With DFT (PBEsol), we obtain for In4PAs3 (Pmm2) (-1.2% biaxial strain in the (001) plane) a mean atomic volume of 27.2 A^3/atom.
With DFT-LDA, we obtain for gamma-MoC (at 9 GPa) a mean atomic volume of 9.8 A^3/atom.
With DFT (PBEsol), we obtain for Al2Co (P-3m1) a mean atomic volume of 12.7 A^3/atom.
With CHGNet 0.3.0 (machine-learned potential), we obtain for Sr2ZrTiO6 (I4/m) (at 3 GPa) a mean atomic volume of 13.0 A^3/atom.
Calculations on AlSb (F-43m) with DFT-LDA yield a mean atomic volume of 28.5 A^3/atom. Measurements on it find a volume of 28.86 Å³/atom (diffraction).
Calculations on HfTiMoN3 (P3m1) (-3% biaxial strain in the (11-20) plane) with PET-OMat-S (machine-learned potential) yield a mean atomic volume of 10.3 A^3/atom.
Calculations on PbZrO2Se (P4/mmm) (at 12 GPa) with DFT (PBEsol) yield a mean atomic volume of 16.9 A^3/atom.
Calculations on phenacite-type Ge3N4 with PET-OMat-S+D3(BJ) (machine-learned potential) yield a mean atomic volume of 12.5 A^3/atom.
With SevenNet-0+D3(BJ) (machine-learned potential), we obtain for Al4Sb3Bi (P-4m2) a mean atomic volume of 29.9 A^3/atom.
With DFT (PBE), we obtain for CsYTi2O6 (P4/mmm) (at 2.5 GPa) a mean atomic volume of 12.3 A^3/atom.
With PET-OMat-S (machine-learned potential), we obtain for CaSnPbCl6 (P312) a mean atomic volume of 31.0 A^3/atom.
Calculations on HfVTi2O8 (Cmmm) (+1.6% uniaxial strain along [100]) with SevenNet-0 (machine-learned potential) yield a mean atomic volume of 11.3 A^3/atom.
Calculations on GeSSe (P3m1) with PBE+D3(BJ) yield a mean atomic volume of 20.8 A^3/atom.
Calculations on AlBN2 (P3m1) (-1.5% biaxial strain in the (0001) plane) with DFT (PBE) yield a mean atomic volume of 8.1 A^3/atom.
Calculations on NbV3O8 (P2/m) with DFT (PBEsol) yield a mean atomic volume of 10.3 A^3/atom.
With RPBE, we obtain for Ga4Al2P5As (Cm) (+2% biaxial strain in the (001) plane) a mean atomic volume of 22.7 A^3/atom.
With GFN1-xTB (tight binding), we obtain for Ga4InN5 (R-3m) (-1% biaxial strain in the (0001) plane) a mean atomic volume of 11.5 A^3/atom.
With optB88-vdW, we obtain for CuF (Fm-3m) a mean atomic volume of 12.0 A^3/atom.
Calculations on Zr3N (R-3c) with r2SCAN meta-GGA yield a mean atomic volume of 18.2 A^3/atom.
With PET-MAD-S 1.6 (machine-learned potential), we obtain for GaAl3Sb4 (Amm2) a mean atomic volume of 29.4 A^3/atom.
Calculations on SiGe3C4 (P-43m) (-3% biaxial strain in the (111) plane) with GFN1-xTB (tight binding) yield a mean atomic volume of 11.5 A^3/atom.
With PET-OMAD-S+D3(BJ) (machine-learned potential), we obtain for K2Na2OI2 (I4/mmm) (+3.6% biaxial strain in the (001) plane) a mean atomic volume of 29.7 A^3/atom.
With PET-OMat-S (machine-learned potential), we obtain for Ge5Si3 (R3m) a mean atomic volume of 22.4 A^3/atom.
Calculations on Sn3PbSe4 (Pm-3m) with rev-vdW-DF2 yield a mean atomic volume of 28.8 A^3/atom.